First-principles data

compound & space group & method & atomic volume [A^3/atom] & observed \\
\hline
nickel(II) niobate & P4$_{2}$/mnm, tetragonal & r²SCAN+U & 11.3 & NiNb2O6 (Pbcn): volume 11.09 Å³/atom (diffraction) \\
silver metasilicate & Cmc2$_{1}$, orthorhombic & r2SCAN & 13.8 & Ag2SiO3 (P212121): volume 13.35 Å³/atom (diffraction) \\
ZrTi7N8 & Fm-3m & r2SCAN & 9.8 & - \\
CdZnTe2 & I-42d & r2SCAN & 31.7 & - \\
Zr$_{2}$PtSi$_{2}$ & C2/m, monoclinic & r2SCAN & 17.1 & - \\
Sr$_{7}$Au$_{5}$ & C2/m, monoclinic & r²SCAN+rVV10 & 34.2 & - \\
Ti$_{3}$CN$_{2}$ & C2/m, monoclinic & r2SCAN & 9.7 & - \\
BeZnGe2As4 & I-42m & HSE06 & 21.1 & - \\
BeSiAsP & Cc & r²SCAN+rVV10 & 17.7 & - \\
Zr$_{3}$Cu$_{2}$Tl$_{2}$ & I4/mmm, tetragonal & r2SCAN & 20.4 & - \\
Ca$_{2}$P$_{2}$Se$_{6}$ & P2$_{1}$/c, monoclinic & r2SCAN & 25.3 & volume 24.90 Å³/atom (diffraction) \\
TiNiSi-type MnNiSi & - & r2SCAN & 12.0 & - \\